DFT results

LaTi2GaC [P4/mmm] by DFT-PBEsol → density of states within about 0.2 eV of the Fermi level 0.898 states/eV per atom, spin polarisation near the Fermi level 10.61 %, shear modulus (Hill average) 48.59 GPa, Young's modulus (Hill average) 126.3 GPa, elastic constant C11 222.2 GPa, elastic constant C12 92.64 GPa
MgZnS2 [P-4m2] by PET-OMAD-S+D3(BJ) (machine-learned potential) → volume 20 Å³/atom
Cs₂ZrSe₃ [Cmcm] by DFT-HSE06 → calculated band gap 2.2 eV
HfNb₂V₃N₆ [P312] by DFT-HSE06 (remark: doubtful) → density of states within about 0.4 eV of the Fermi level 0.147 states/eV per atom, spin polarisation near the Fermi level -70.06 %, largest spin moment on one atom 1.741 μB
CaYRh₂ [Fm-3m] by DFT-PBEsol → volume 19 Å³/atom
InGa₂Al₃As₆ [P3m1], biaxial ε_∥ = +4.5%, (0001) plane by TASK → calculated band gap 0.9 eV
Na2TlInCl4 [P2/m] by DFT-r2SCAN → mean distance from the Cl site to its 6 nearest neighbours 3.013 Å
TlCuS [P4/nmm] by r2SCAN+rVV10 → lattice constant a 3.855 Å, lattice constant c 8.261 Å, density 8.116 g/cm³, mean distance to the nearest neighbour 2.616 Å, mean distance from Cu to its 4 nearest neighbours 2.388 Å; vs measured: a = 3.922, c = 8.123 Å (X-ray diffraction)
Sr₆Bi₃IBr₂ [C2/m], biaxial ε_∥ = +4.5%, (001) plane by optB88-vdW → energy relative to the unstrained cell 20.58 meV/atom, mean in-plane stress, positive in tension 1.739 GPa
CsLiPdO₂ [C2/m] by HISS → volume 18 Å³/atom
LaLuAg₂Cu₂Zn₆ [Imm2], biaxial ε_∥ = +1.6%, (010) plane by DFT-HSE06 → volume 18 Å³/atom
Rb₂Cu₂HfS₄ [C222], +1.5% [001] uniaxial strain by DFT-HSE06 → lattice constant a 5.756 Å, lattice constant b 13.46 Å, lattice constant c 5.852 Å, density 4.431 g/cm³, mean distance to the nearest neighbour 2.643 Å, shortest distance from Hf to its first shell of neighbours 2.380 Å
SrZnSi [P6₃/mmc] by DFT (LDA) → density of states within about 0.2 eV of the Fermi level 0.261 states/eV per atom
Hf₄GaGeC₂ [P-6m2] by DFT-r2SCAN → density of states within about 0.2 eV of the Fermi level 0.321 states/eV per atom
NbTi₅C₆ [P-3m1] by PET-OMat-S (machine-learned potential) → lowest optical phonon at the zone centre (negative if imaginary) 106.9 cm⁻¹
MgYCu2Ga2 [P-3m1] by r2SCAN+rVV10 → formation energy -0.4 eV/atom
Pt8NiPd [P4/m], +1.6% biaxial strain in the (001) plane by PBEsol+DMFT → calculated band gap 0.0 eV
LaTi₂InC [P4/mmm] by PET-OMat-S (machine-learned potential) → formation energy -0.2 eV/atom
BeZn₃S₂Se₂ [Cmm2], biaxial ε_∥ = +1%, (001) plane by DFT-r2SCAN → volume 20 Å³/atom
CaMgSbCl [R-3m] by rVV10 → mean electron effective mass 0.35 m_e
zinc-blende beryllium telluride by AFQMC → bulk modulus 62 GPa; vs measured: bulk modulus = 66.8 GPa (zinc blende (B3), powder, 300 K)
Mg₂AuGaSe₄ [I-42m], P = 6 GPa by DFT-HSE06 → volume 23 Å³/atom
LaTlS₂ [R3m] by DFT-PBEsol → formation energy -1.5 eV/atom
Mg₄STe₃ [Cm], biaxial ε_∥ = +2%, (001) plane by DFT-r2SCAN → volume 31 Å³/atom